According to DFT (PBE), N2ScY (P3m1, #156) (+2% strain applied along the [0001] axis) has an a-axis lattice constant of 3.323 Å, a unit-cell parameter c of 16.65 Å, a density ρ of 5.066 g/cm³, an average nearest-neighbor distance ⟨d_NN⟩ of 2.353 Å, a shortest center-to-vertex distance in the N coordination polyhedron of 2.320 Å and a distance from N to its farthest first-shell neighbor of 2.417 Å.
At the SevenNet-0 (machine-learned potential) level, CSi (P-6m2, #187) shows a volume per atom of 8 A^3/atom. As measured, CSi (R3m) has a volume of 10.33 Å³/atom (diffraction).
At the PBE+D3(BJ) level, NbSnS4 (P2/m) shows a volume per atom of 21 A^3/atom.
According to DFT (PBEsol), ordered Mg0.5Zn0.5O (Pmc2_1, #26) (+2% strain applied along the [100] axis) has a computed minimum vertical band gap of 2.004 eV. As measured, Mg0.5Zn0.5O (alloy, P63mc) has a band gap of 4.5 eV (film).